Calculated properties

BaLu2Se3 (P-3m1) | OFR2 | energy of formation -1.86 eV/atom
GeNiTi (Pnma) | r²SCAN | longest distance from Ti to its first shell of neighbours 2.984 Å
Li2SbSc (P4/mmm) | PBEsol (remark: without LO-TO splitting) | top optical phonon 358 cm-1
AgCl4Cu3 (I-42m), under biaxial strain of +1.6% in the (001) plane, other dimensions fixed | GW (G₀W₀@HSE06) | calculated band gap 2.47 eV
Ru7Al (P-6m2) | r²SCAN | density of states within about 0.2 eV of the Fermi level 0.755 states/eV per atom
Mg4SSe3 (Pm-3m), +0.8% uniaxial strain along [110] | r²SCAN | lowest optical phonon at the zone centre (negative if imaginary) 76.57 cm⁻¹
HfTe (I41md) | r²SCAN | volume 23.5 Å³/atom
BaOSnSr2 (P4/mmm) | LDA | volume 27.3 Å³/atom
Li2SSe3SiSr (Cm) | r²SCAN | density 3.612 g/cm³ | mean distance to the nearest neighbour 2.403 Å | lattice constant a 8.017 Å | lattice constant b 9.642 Å | lattice constant c 6.157 Å | β of the conventional cell 129.7 °
Al5Ni (P4/mmm) | EAM (force field) | elastic constant C44 36.43 GPa | Poisson's ratio (Hill average) 0.330 | longitudinal speed of sound in a polycrystal 6.002 km/s | transverse speed of sound in a polycrystal 3.024 km/s | elastic Debye temperature 402.5 K
BiCuLi2S4 (I-42m) | r2SCAN+SOC (remark: doubtful: the cell and its end members may not have kept one structure) | energy of mixing from Cu3BiS4 and Li3BiS4 in the I-42m structure 11.92 meV/atom
AlCu2InO4 (C2/m) | PET-OMAD-S (machine-learned potential) (remark: without LO-TO splitting) | top optical phonon 696 cm-1
HgMg2S4Zn (P3m1), under 4 GPa | r²SCAN | volume 21.4 Å³/atom
TaCoSi (Cmcm) | mBEEF | density of states within about 0.2 eV of the Fermi level 0.533 states/eV per atom
CaGePPd2 (I4mm) | PBEsol | lowest optical phonon at the zone centre (negative if imaginary) 87.13 cm⁻¹ | resistivity from phonons at 300 K (in the basal plane) 42.23 μΩ cm | resistivity from phonons at 300 K (along c) 18.83 μΩ cm | electron-phonon coupling constant λ 0.545 | electrons' mean free path at 300 K 4.886 nm
Al2PSb (R3m), -4.5% biaxial strain in the (10-10) plane | MS1 | volume 23.5 Å³/atom
ScZrTaO6 (P42nm), +2.4% biaxial strain in the (001) plane | r²SCAN | lowest optical phonon at the zone centre (negative if imaginary) 53.02 cm⁻¹
Hf4RhZn (P4/mmm), (001) plane strained biaxially by +2% | PBEsol+DMFT | largest lasting moment of a d shell in the paramagnet 0.045 μB | largest instantaneous moment of a d shell 1.220 μB | mass enhancement of the quasiparticles 1.016
Hf3Ge (Pm-3m) | LDA | density of states within about 0.2 eV of the Fermi level 0.901 states/eV per atom | mean Fermi velocity 3.693 10⁵ m/s
Zr2Se (P63/mmc), +0.5% biaxial strain in the (11-20) plane | r²SCAN | strain normal to the (11-20) plane -0.457 %
Sc4Ga3N7 (R-3m), on the lattice of Sc4In3N7 | r²SCAN | calculated band gap 0.76 eV
Li2ZnPbO4 (I-42m), on the lattice of Li2CdPbO4 | r2SCANh | calculated smallest direct gap 1.613 eV
AlMn (Pm-3m), (111) plane strained biaxially by +2% | LDA | net moment 0.91 μB/atom
BePRb (P-6m2) | PBEsol | elastic constant C13 8.16 GPa | elastic constant C33 85.75 GPa | elastic constant C44 20.56 GPa | Poisson's ratio (Hill average) 0.205 | longitudinal speed of sound in a polycrystal 5.368 km/s | transverse speed of sound in a polycrystal 3.270 km/s
EuMg2Au (Cmcm) | HSEsol | volume 24.8 Å³/atom
ordered In0.4Al0.6N (I-4m2) | r²SCAN | density 5.144 g/cm³ | mean distance to the nearest neighbour 1.958 Å | lattice constant a 3.254 Å | lattice constant c 23.21 Å | mean distance from the N site to its 4 nearest neighbours 2.004 Å
Sr2Pd3In (R-3m), on the lattice of Ca2Pd3In | MACE-MPA-0 (machine-learned potential) | lowest optical phonon at the zone centre (negative if imaginary) 76.43 cm⁻¹
CuNiSr2 (R3m) | rSCAN (remark: doubtful: it includes the strain energy of another functional's geometry) | energy of formation -0.04 eV/atom
O8ScV2Y (I-4), (001) plane strained biaxially by -0.75% | r²SCAN | volume 11.0 Å³/atom
C3Si2Zr (P3m1) | TASK (remark: doubtful) | mean electron mass 0.63 m_e
CdP4 (P21/c) | PET-OMAD-S (machine-learned potential) | volume 20.1 Å³/atom; vs experiment: volume = 20.67 Å³/atom (diffraction)
luzonite-type In0.25Ga0.75P | SG4 | energy of formation -0.30 eV/atom